r²SCAN predicts that Mg4P6N12Se in I-43m has a volume of 13 Å³/atom.

r²SCAN+U gives manganese dihydrogen diphosphate in C2/c a volume of 11 Å³/atom.

r²SCAN gives GaAuHf in P-6m2 a volume of 18 Å³/atom.

r²SCAN predicts that Ni2LaP2 in I4/mmm has a volume of 16 Å³/atom. Experimentally, it has a volume of 15.47 Å³/atom (diffraction).

r²SCAN predicts that CrB-type yttrium monosilicide has a volume of 22 Å³/atom.

r²SCAN gives Al5Fe6Ge in P2/m a volume of 13 Å³/atom.

r²SCAN predicts that LaSi3N5 in P212121 has a volume of 12 Å³/atom.

r²SCAN+rVV10 gives PtP2O6F2 in P-3 a volume of 12 Å³/atom.

r²SCAN+rVV10 predicts that AcBr3 in P63/m has a volume of 33 Å³/atom. Experiment gives it a volume of 33.06 Å³/atom (diffraction).

r²SCAN predicts that Au2HgF8 in P4/mcc has a volume of 16 Å³/atom. When it is measured, the volume is 15.70 Å³/atom (diffraction).

r²SCAN+rVV10 gives AcCl3 in P63/m a volume of 29 Å³/atom. Experimentally, AcCl3 (P63/m) has a volume of 28.74 Å³/atom (diffraction).

r²SCAN gives RhYTeO6 in P-31c a volume of 13 Å³/atom.

r²SCAN+U predicts that SrCrF5 in C2/c has a volume of 16 Å³/atom.

r²SCAN predicts that CrO5Se in P-1 has a volume of 12 Å³/atom.

r²SCAN predicts that PdNdP in P63/mmc has a volume of 20 Å³/atom. In the lab, it shows a volume of 19.54 Å³/atom (293 K, diffraction).

r²SCAN+rVV10 gives rock-salt CaSe in Fm-3m a volume of 26 Å³/atom.